Calculated properties

DFT-LDA run on KAu2P (space group I-42d) finished: theoretical band gap = 0.83 eV
PBEsol+DMFT run on Co5Ge (space group P-3m1), under 5 GPa finished: largest lasting moment of a d shell in the paramagnet = 1.482 μB, largest instantaneous moment of a d shell = 1.821 μB, mass enhancement of the quasiparticles = 3.507
optPBE-vdW run on Rb2ZnCl2Br2 (space group I4/mmm) finished: elastic Debye temperature = 152.2 K
HSE06 hybrid DFT run on Pt4In (space group Imma) finished: formation energy = -0.37 eV/atom
DFT (PBEsol) run on Co6TiSi4 (space group P-6m2), under 4 GPa finished: volume = 11.2 Å³/atom
DFT (PBEsol) run on CdSn4Se5 (space group I4/m), -1.5% equibiaxial strain in (001) finished: theoretical band gap = 0.00 eV
PET-MAD-S 1.6 (machine-learned potential) run on CaCu4P2 (space group P42/mnm) finished: volume = 14.2 Å³/atom
DFT (PBEsol) run on CdSn4Te5 (space group I4/mmm) finished: volume = 30.2 Å³/atom
SevenNet-l3i5 (machine-learned potential) run on AuAsF6 (space group Fm-3m) finished: volume = 19.4 Å³/atom
TASK run on alpha-V2O5 (space group Pmmn) finished: theoretical smallest direct gap = 2.718 eV; vs experimental value: smallest direct gap 2.3 eV (powder, diffuse reflectance)
r2SCAN meta-GGA run on In2Ga2ZnCuO8 (space group Pm), uniaxial strain ε = +1% along [010] finished: longest distance from O to its first shell of neighbours = 2.220 Å, mean transverse strain = -0.400 %
r2SCAN meta-GGA run on Ga8Bi4As3Sb (space group P3m1) finished: reflectance at 589 nm = 43.22 %, refractive index at 589 nm = 4.497, extinction coefficient at 589 nm = 1.208, refractive index at 193 nm = 1.012, extinction coefficient at 193 nm = 2.324